Computed values

AgCd2AlTe4 (space group No. 121), +1.5% biaxial strain in the (001) plane | DFT (PBEsol) (remark: without LO-TO splitting) | highest optical phonon frequency at Γ: 295 cm-1
ordered AlAs0.75Sb0.25 (space group No. 160), on the lattice of Ga4As3Sb | r2SCAN meta-GGA (remark: without LO-TO splitting) | highest optical phonon frequency at Γ: 386 cm-1
AgZnVSO3 (space group No. 1) | DFT (PBEsol) (remark: without LO-TO splitting) | highest optical phonon frequency at Γ: 854 cm-1
TaSe2 (space group R-3m), -2.25% uniaxial strain along [11-20] | rVV10 (remark: without LO-TO splitting) | highest optical phonon frequency at Γ: 255 cm-1
Cs2AuBr (space group No. 123) | HSE06 hybrid DFT (remark: without LO-TO splitting) | highest optical phonon frequency at Γ: 71 cm-1
MoPt2 (space group No. 71), -0.8% biaxial strain in the (100) plane | HISS (remark: without LO-TO splitting) | highest optical phonon frequency at Γ: 201 cm-1
Sc2SbTe (space group No. 123) | HSE06 hybrid DFT (remark: without LO-TO splitting) | highest optical phonon frequency at Γ: 221 cm-1
hcp aluminum, +2.4% shear strain between [1-100] and [0001] | PET-OMAD-S (machine-learned potential) (remark: without LO-TO splitting) | highest optical phonon frequency at Γ: 308 cm-1
γ-nickel orthosilicate, -1.5% biaxial strain in the (111) plane | DFT (PBEsol) (remark: without LO-TO splitting) | highest optical phonon frequency at Γ: 815 cm-1 [lab value: unstrained Ni2SiO4 (Fd-3m): highest zone-centre phonon 848 cm⁻¹ (Raman)]
MnFe2Ni (space group No. 139), +1% biaxial strain in the (001) plane | r2SCAN meta-GGA (remark: doubtful: it relaxed to a cell whose proportions differ from the given one's by over 8%; without LO-TO splitting) | highest optical phonon frequency at Γ: 302 cm-1
PdAl2 (space group No. 225), +1.2% biaxial strain in the (001) plane | PET-MAD-S 1.6 (machine-learned potential) (remark: without LO-TO splitting) | highest optical phonon frequency at Γ: 281 cm-1
CaCu4In (space group No. 216), -0.75% uniaxial strain along [001] | HSE03 (remark: without LO-TO splitting) | highest optical phonon frequency at Γ: 234 cm-1
Ti3Rh (space group No. 63) | PET-OMAD-S (machine-learned potential) (remark: without LO-TO splitting) | highest optical phonon frequency at Γ: 289 cm-1
Al5P3BiSb (space group R3m), +3.6% shear strain between [1-100] and [0001] | r2SCAN meta-GGA (remark: without LO-TO splitting) | highest optical phonon frequency at Γ: 442 cm-1
Pd2Cu (space group No. 139) | EAM (force field) (remark: without LO-TO splitting) | highest optical phonon frequency at Γ: 208 cm-1
SrAl2O4 (space group Fd-3m) | DFT (PBEsol) (remark: without LO-TO splitting) | highest optical phonon frequency at Γ: 751 cm-1